Nb3In (P4/mmm); r²SCAN; atomic volume: 18.9 Å³/atom [experiment: Nb3In (Pm-3n): volume 18.64 Å³/atom (diffraction)]
hexagonal MoTe2(0001) covered by 1T-PdTe2(0001); r2SCAN+rVV10 (remark: this method failed a lab check: work of separation); ideal work of separation: 0.322 J m-2
WC-type tantalum(III) nitride; r²SCAN; −ΔE_rxn with solid Ni: 0.00 eV per Ni atom; first-stage gravimetric Ni uptake capacity: 0.0 %
rhombohedral Al4C3(0001) covered by cubic BaF2(111); r2SCAN+rVV10; ideal work of separation: 0.604 J m-2; minimum distance across the interface d_min: 1.91 Å; interfacial dipole: -1.38 eV
tetragonal CuBSe2(101) covered by cubic GaAs(110); r2SCAN+rVV10; ideal work of separation: 0.836 J m-2; minimum distance across the interface d_min: 2.25 Å; interfacial dipole: -0.0349 eV
trigonal Ti5Sc2B8C3 (P3m1); r²SCAN; compression modulus: 231 GPa
hexagonal BN(0001) covered by cubic CaF2(111), lattice match 2; r2SCAN+rVV10; ideal work of separation: 0.280 J m-2; minimum distance across the interface d_min: 2.86 Å; interfacial dipole: 0.289 eV
cubic MnSc3O (Pm-3m); r²SCAN; formation energy from the elements: -1.32 eV atom⁻¹
monoclinic BiO2(100)/trigonal BaSb2O6(10-11), lattice match 2; r2SCAN+rVV10 with HSE06 band edges; barrier height for holes going from BiO2 to BaSb2O6: 2.32 eV; barrier height for electrons going from BaSb2O6 to BiO2: -0.239 eV
tetragonal AlInP2(100) [zincblende (110)] covered by orthorhombic ScAlO3(100); r2SCAN+rVV10; ideal work of separation: 1.23 J m-2; minimum distance across the interface d_min: 1.75 Å; interfacial dipole: -0.692 eV
hexagonal MoTe2(0001) covered by rhombohedral MgPSe3(0001); r2SCAN+rVV10; ideal work of separation: 0.305 J m-2; minimum distance across the interface d_min: 3.97 Å; interfacial dipole: -0.128 eV
orthorhombic CdHgS2 (Pna2_1); r2SCAN+rVV10; shear modulus: 14 GPa; elastic modulus (E): 40 GPa